DFT results

Crystal & Space group & observed & Theory & Remark & Result \\
\hline
Sr₃Cu₂In₃ & No. 12 & - & r2SCAN & - & free-carrier plasma frequency 3.94 eV; Fermi velocity vF (rms) 5.82 ×10⁵ m/s; product of electrical resistivity ρ and carrier mean free path λ 19.5 ×10⁻¹⁶ Ω m²; lowest Drude plasma frequency 2.57 eV; maximum Drude plasma frequency 4.89 eV; ρ0λ along the best axis 13.1 ×10⁻¹⁶ Ω m² \\
La8Sb3As3 & C2 & - & r²SCAN+rVV10 & - & average net Bader charge per La atom 1.32 e; average net Bader charge per Sb atom -1.71 e; average net Bader charge per As atom -1.80 e \\
C₁₄H₁₂N₄O₃ & No. 2 & - & r²SCAN+rVV10 shifted to the HSE06 gap & - & 589 nm refractive index along an indicatrix axis inclined at 29° to b 1.58; refractive index at 589 nm in a direction 18° from the a axis 1.88; refractive index at 589 nm at 33° to the c axis 2.09 \\
(H₃O)CdCl₃ & No. 62 & - & r²SCAN+rVV10 & - & shear modulus G 6.9 GPa; Young modulus 18.1 GPa; Poisson's ratio 0.31; ρ 2.99 g/cm3; modulus of hydrostatic compression 14.9 GPa; universal anisotropic index 1.0 \\
La6BiSe5 & C2/m & - & r²SCAN+rVV10 & - & N(EF) 0.52 per eV per atom \\
LaTi₂Pt₂ & No. 139 & - & r2SCAN & metallic, and in good metals electrons carry most of the heat & Pugh's ductility index (B/G) 3.25; longitudinal acoustic velocity 4.24 km s⁻¹; transverse wave speed cT 1.98 km s⁻¹; mean sound velocity vm 2.23 km s⁻¹; Debye temperature (ΘD) 242 K; minimum phonon thermal conductivity 0.60 W/mK \\
Pd₈AuSe₂ & No. 8 & - & r2SCAN & - & ρλ along the worst axis 20.0 ×10⁻¹⁶ Ω m² \\
NiTeSe & No. 8 & - & r²SCAN+rVV10 & - & N(EF) with SOC 0.43 per eV per atom \\
ZrMn4Al & F-43m & - & r2SCAN & - & nearest-neighbour Mn–Mn distance 2.48 Å; Mn–Al nearest-neighbor distance 2.94 Å; Zr–Mn nearest-neighbor distance 2.94 Å \\
Ta₂V₄Si₃C₃ & No. 15 & - & r2SCAN & - & tantalum electric field gradient (Vzz) -3.93 ×10²¹ V/m²; EFG asymmetry parameter η at the Ta site 0.20; size of the Ta NMR quadrupolar coupling CQ 301 MHz; highest ν_NQR(Ta) 64.2 MHz \\
TiNbAlC & No. 187 & - & r2SCAN & - & Ti–C nearest-neighbor distance 2.10 Å; Nb–C nearest-neighbor distance 2.19 Å; Nb–Al nearest-neighbor distance 2.87 Å; Ti–Al nearest-neighbor distance 2.87 Å \\
La2Co2GaC & Immm & - & r2SCAN & - & 5d orbital population per La atom (occupied states) 2.1; band center ε_5d − EF of occupied La states -2.44 eV; 4f orbital population per La atom (occupied states) 0.2; band center ε_4f − EF of occupied La states -1.85 eV; 3d orbital population per Co atom (occupied states) 7.8; band center ε_3d − EF of occupied Co states -2.11 eV \\
Ni₂Pt₃Ag & No. 123 & - & r2SCAN & - & 3d orbital population per Ni atom (occupied states) 8.7; band center ε_3d − EF of occupied Ni states -2.19 eV; 5d orbital population per Pt atom (occupied states) 9.1; band center ε_5d − EF of occupied Pt states -3.34 eV; 4d orbital population per Ag atom (occupied states) 9.8; band center ε_4d − EF of occupied Ag states -4.49 eV \\
YbCo₅P₃ & No. 62 & - & r2SCAN & - & E_form -0.7 eV/atom \\
P (elemental phosphorus) & No. 164 & P (orthorhombic layered black phosphorus, Cmce): band gap = 0.3 eV (electrical measurements) & r²SCAN+rVV10 & - & calculated direct gap Eg^dir 1.91 eV \\
PdRhGeO6 & P42nm & - & r²SCAN with spin–orbit coupling & - & μ₀M_spin 0.13 T \\
Co₃Ni & No. 123 & - & r2SCAN & - & 3d orbital population per Co atom (occupied states) 7.7; band center ε_3d − EF of occupied Co states -3.00 eV; 3d orbital population per Ni atom (occupied states) 8.8; band center ε_3d − EF of occupied Ni states -2.43 eV \\
FeRuIr₂ & No. 123 & - & r2SCAN & - & magnetization M 0.0 μ_B/atom \\
Ag4NiF7 & P-1 & - & r²SCAN+U & - & log-log slope of magnetic moment versus volume 0.02; modulus of hydrostatic compression 43.6 GPa \\
BaRuV2O8 & C2/m & - & r2SCAN & - & size of the Ru NMR quadrupolar coupling CQ 182 MHz; highest ν_NQR(Ru) 54.1 MHz; vanadium electric field gradient (Vzz) 1.41 ×10²¹ V/m²; EFG asymmetry parameter η at the V site 0.11; size of the V NMR quadrupolar coupling CQ 1.78 MHz; highest ν_NQR(V) 0.380 MHz \\
C₁₂H₁₂MnN₁₀O₂S₂ & No. 14 & - & r²SCAN+rVV10 & - & calculated direct gap Eg^dir 1.29 eV \\
Sr₂Au₃Sn & No. 25 & - & r2SCAN & - & E_form -0.8 eV/atom \\
NaBaSbS₃ & No. 14 & - & r²SCAN+rVV10 & - & shear modulus G 17.8 GPa; Young modulus 45.4 GPa; Poisson's ratio 0.28; ρ 3.88 g/cm3; modulus of hydrostatic compression 33.9 GPa; universal anisotropic index 0.30 \\
KPuO₂(AsO₄) & No. 2 & - & r²SCAN shifted to the HSE06 gap & - & refractive index at 589 nm at 14° to the c axis 1.73; 589 nm refractive index along an indicatrix axis inclined at 33° to b 1.77; refractive index at 589 nm in a direction 52° from the a axis 1.81 \\